Calculated properties

crystal	space group	case	functional	remark	result	experiment
vacancy-ordered double perovskite Cs2SnBr6	Fm-3m, cubic	-	DFT-HSE06	-	calculated Eg 2.71 eV	-
Ti2Ga	P63/mmc	-	MACE-MPA-0 (a learned potential that was trained on PBE), at its own relaxed structure and not DFT's	-	formation energy -0.42 eV/atom	formation enthalpy -117 kJ/mol (give or take 0.015, by high-temperature direct synthesis calorimetry)
cubic Pd2ZrGa	Fm-3m, cubic	-	PBE0	-	formation energy -0.88 eV/atom	-
orthorhombic Sr2Si5N8	Pmn2_1, orthorhombic	r2SCAN-optimized structure	G₀W₀@PBE	-	calculated Eg 4.87 eV	optical gap 4.4 eV (approximate, reflection spectrum)
hexagonal Hg3AsS4Cl	P6_3mc, hexagonal	r2SCAN-optimized structure	DD-r2SCANH with spin-orbit coupling	-	calculated minimum direct energy gap 3.00 eV	-
bertrandite Be4Si2O7(OH)2	-	-	revTPSS	-	length of lattice vector a 8.767 Å; b-axis length 15.351 Å; cell length c 4.591 Å	a = 8.713, b = 15.268, c = 4.568 Å (diffraction, on the paper's own axes)
cubic Hf3N4	I-43d	-	LAK	-	mean atomic volume 11.0 A^3/atom	volume 10.75 Å³/atom (diffraction)
CrP4	C2/c	-	DFT-r2SCAN	-	mean atomic volume 15.6 A^3/atom	-
kesterite-type Cu2ZnSnS4	-	-	PBE+D3	-	formation energy -0.46 eV/atom	formation enthalpy -468 kJ/mol (at 298 K, by reaction calorimetry from simple sulphides)
C14 ScOs2	-	-	BEEF-vdW, with its ensemble's spread	-	formation energy -0.36 eV/atom	-
tetragonal BiOI	P4/nmm	-	DFT-HSE06	without LO-TO splitting	maximum zone-center phonon frequency (no LO-TO splitting) 471 cm⁻¹	-
orthorhombic In2Te3	Imm2, orthorhombic	geometry: r2SCAN-rVV10	QSGW	-	calculated minimum direct energy gap 1.40 eV	In2Te3 (F-43m): smallest direct gap 1.14 eV (298 K)
cubic ZnTe	F-43m, cubic	-	optB86b-vdW	-	zone-center transverse-optic mode frequency ωTO 175 cm⁻¹	zone-centre TO phonon 179 cm⁻¹ (zincblende, 298 K, Raman scattering)
LaIr2	Fd-3m	-	vdW-DF2	-	length of lattice vector a 7.979 Å	a = 7.686 Å (C15 Cu2Mg type)
Bi12TiO20	I23	-	DFT-r2SCAN	-	atomization energy per atom 4.15 eV/atom	-
monoclinic BiVO2(SeO3)2	P2_1/c, monoclinic	-	r2SCAN0	-	mean atomic volume 13.6 A^3/atom	volume 13.71 Å³/atom (293 K, diffraction)
monoclinic NaAsS2	P2_1/c, monoclinic	-	r2SCANh	-	calculated Eg 2.06 eV	band gap 2.23 eV
cubic NaClO3	P2_13, cubic	-	BEEF-vdW	-	length of lattice vector a 6.722 Å	a = 6.568 Å (298 K)
hexagonal CsTi3Bi5	P6/mmm, hexagonal	-	rev-vdW-DF2	-	magnetic moment 0.00 μB per atom	-
monoclinic Rb5Li6B11O22	C2, monoclinic	r2SCAN-optimized structure	an optimally tuned hybrid with spin-orbit coupling	-	calculated Eg 8.32 eV	-
O'3-NaNiO2	-	-	BLYP	-	stiffness matrix element C33 177 GPa; stiffness matrix element C44 54.6 GPa; stiffness matrix element C66 72.7 GPa	-
tetragonal HfAu	P4/nmm, tetragonal	-	SCAN	-	mean atomic volume 18.7 A^3/atom	-
cubic CoS2	Pa-3, cubic	-	PBE+D3	-	formation energy -0.50 eV/atom	formation enthalpy -33.5 kcal/mol (298 K)
cubic Bi4Ge3O12	I-43d, cubic	-	PBE0	-	incompressibility 50 GPa	-
aragonite-type SrCO3	-	-	r2SCAN, at 300 K with vibrations	-	mean atomic volume 13.2 A^3/atom	volume 12.76 Å³/atom (diffraction)
double perovskite Ca3WO6	-	-	r2SCAN, corrected for spin-orbit coupling	-	calculated minimum direct energy gap 3.78 eV	-
orpiment (As2S3)	P2_1/c, monoclinic	geometry: r2SCAN-rVV10	DFT-HSE06	-	calculated Eg 2.73 eV	band gap 2.7 eV (monoclinic alpha (orpiment), optical absorption)
chalcopyrite CuAlSe2	-	-	MS2	-	length of lattice vector a 5.570 Å; cell length c 11.033 Å	a = 5.607 Å
orthorhombic BeSiN2	-	-	PBE0	-	mean atomic volume 8.3 A^3/atom	volume 8.36 Å³/atom (diffraction)
triclinic Ba2B10O17	P-1, triclinic	-	r2SCAN+rVV10	-	formation energy -2.81 eV/atom	-
C40 NbSi2	-	-	r2SCAN+rVV10	-	formation energy -0.56 eV/atom	formation enthalpy -32.1 kcal/mol (298 K)
Gd(NO3)(OH)2	P21	-	AM05	-	length of lattice vector a 6.390 Å; b-axis length 3.711 Å; cell length c 7.800 Å; ∠(a, c) 95.47 degrees	-